At the DFT (PBEsol) level, a substitutional Li impurity at the Zr site in cubic barium zirconium oxide (1 out of 8) (remark: doubtful: the moment doesn't fit the electron count, so bands are partly filled on this k-mesh) shows a calculated largest gap near EF of 3.178 eV and a calculated E_LUMO − E_HOMO of 0.000 eV. Measurements on undoped BaZrO3 (Pm-3m) find a band gap of 4.97 eV (powder, 295 K, diffuse reflectance). According to DFT (r2SCAN), a substitutional As impurity at the N site in epsilon-tricobalt nitride (1 out of 6) has a density of electronic states g(E) within roughly 0.4 eV on either side of the Fermi level of 0.866 states/eV per atom, a spin polarisation in the vicinity of the Fermi level of -48.47 %, a total spin magnetic moment of the cell of 23.66 μ_B and a largest on-site spin moment of 1.412 μ_B. According to SG4, a (100)-oriented slab of YRh₂B₂C (ca. 8 Å thick, outermost rhodium exchanged for iridium) has a density of electronic states g(E) within roughly 0.2 eV on either side of the Fermi level of 0.387 states/eV per atom. According to DFT (PBEsol), Mg₂AgInS₄(010) surface in Cm, monoclinic (8.1 Å thick film) has an E_vac − E_CBM of 4.20 eV. According to DFT (PBEsol), ordered YIn₀.₇₅Ga₀.₂₅Al₂ in I4/mmm, tetragonal has an E_f of -0.44 eV atom⁻¹. According to HISS, the (110) surface of Sc4GeO8 in C2/m (8.9 Å film) (remark: doubtful: it includes the strain energy of another functional's geometry) has a γ_surf of 1.51 J/m². At the DFT (r2SCAN) level, a neutral Sc-on-Fe antisite in Sc₂Fe₃Ir in R3̄m, rhombohedral (supercell of 24 atoms) shows a density of electronic states g(E) within roughly 0.4 eV on either side of the Fermi level of 0.529 states/eV per atom, a spin polarisation in the vicinity of the Fermi level of -15.92 %, a total spin magnetic moment of the cell of 21.87 μ_B and a largest on-site spin moment of 2.700 μ_B. At the DFT-LDA level, Pd₂AuBi₄ in R3̄m, rhombohedral (remark: doubtful: it includes the strain energy of another functional's geometry) shows an E_f of -0.15 eV atom⁻¹. According to DFT-LDA, MgHf₂Ir₃(101) surface in P4/mmm, tetragonal (12.0 Å thick film) has a vacuum work function of 3.46 eV. At the DFT (PBEsol) level, Mn₅ZnGa₄ in P4/mmm, tetragonal shows an elastic stiffness coefficient c33 of 176.9 GPa, an elastic stiffness coefficient c44 of 106.5 GPa, a largest on-site spin moment of 2.517 μ_B, a VRH Poisson's ratio of 0.273, a longitudinal acoustic velocity (polycrystalline average) of 5.549 km s⁻¹ and a transverse acoustic velocity vT in polycrystalline form of 3.101 km s⁻¹. At the MS-B86bl level, a neutral Na-on-Mo antisite in NaMoCl₆ in R3̄, rhombohedral (32-atom cell, μi = μi(pure element)) (remark: doubtful: it includes the strain energy of another functional's geometry) shows a formation energy of 4.33 eV. At the hybrid DFT (HSE06) level, a neutral Sr-on-Mg antisite (next to 8 Mg, 2 Sr and 2 Zn) in SrMg₄Zn in Pmma, orthorhombic (24-atom cell, μi = μi(pure element)) (remark: doubtful: it includes the strain energy of another functional's geometry) shows a formation energy of 0.76 eV. At the DFT (PBEsol) level, SrSnS₂(010) surface in Pmn2₁, orthorhombic (11.8 Å thick film) shows an E_vac − E_CBM of 2.31 eV. According to DFT (r2SCAN), Ga3BNP3 in Cm has an E_f of -0.37 eV atom⁻¹. According to r2SCAN+SOC, Y₂ZrP₃(100) surface in I4/mmm, tetragonal (5.8 Å thick film) has a density of electronic states g(E) within roughly 0.2 eV on either side of the Fermi level of 0.432 states/eV per atom. At the SCAN+rVV10 level, a neutral Se-on-S antisite (site 1 of 3) in Hf₂SnS₃Se₃ in P3m1, trigonal (63-atom cell, μi = μi(pure element)) (remark: doubtful: it includes the strain energy of another functional's geometry) shows a formation energy of 0.54 eV.